First-principles data

## MgCd3S2Se2 in P3m1, No. 156
PET-OMAD-S (machine-learned potential) results
c44: 13.23 GPa
Poisson's ratio ν_H in the Hill approximation: 0.372
longitudinal sound velocity v_l (polycrystalline): 3.972 km/s
aggregate shear-wave velocity V_S: 1.792 km/s
elastic-constant Debye temperature T_D: 203.4 K

## Cr8TlO13 in R-3, No. 148
PBE+U results
volume: 11.4 Å³ per atom

## 4H-Au in P63/mmc, No. 194
DFT (PBEsol) results
a: 2.888 Å
length of lattice vector c: 9.574 Å
ρ: 18.91 g/cm3
average nearest-neighbor distance ⟨d_NN⟩: 2.888 Å
min. Au–1NN distance: 2.888 Å
longest Au bond length in the first coordination shell: 2.917 Å
measured: Au (fcc, Fm-3m): density 19.29 g/cm³ (273 K)

## HfZrTi2Mo8 in P3m1, No. 156
PET-OMat-S (machine-learned potential) results
volume: 17.6 Å³ per atom

## Al2AsSb in P-4m2, No. 115, (001) biaxial strain, ε = -2%
GW (G0W0 from PBE) results
computed lowest direct bandgap: 1.164 eV

## wurtzite MgO, (11-20) biaxial strain, ε = +3%
DFT (PBEsol) results
computed lowest direct bandgap: 3.289 eV
measured: unstrained MgO (Fm-3m): band gap 7.8 eV

## B2 RuAl, +2% [111] uniaxial strain, lateral dimensions fixed
PET-OMAD-S (machine-learned potential) results
remark: without LO-TO splitting
highest optical phonon frequency at Γ: 313 cm-1

## MnCoPd3Cu3 in P-4m2, No. 115
DFT (PBE) results
magnetic moment: 0.82 μB/atom

## LiAg3O2 in R-3m
r²SCAN+D3(BJ)-ATM results
E_f: -0.58 eV per atom

## CaH2O2, nanosheet, +3% in-plane biaxial strain
DFT (r2SCAN) results
minimum optical phonon frequency ω_min at the Γ point (imaginary modes negative): 237.2 cm-1

## NbZrTaO6 in P3m1, No. 156
DFT (PBE) results
a: 3.586 Å
length of lattice vector c: 8.663 Å
ρ: 7.934 g/cm3
average nearest-neighbor distance ⟨d_NN⟩: 2.121 Å

## BiInSe2Te in R3m, No. 160
PBE+D3(BJ) results
volume: 28.5 Å³ per atom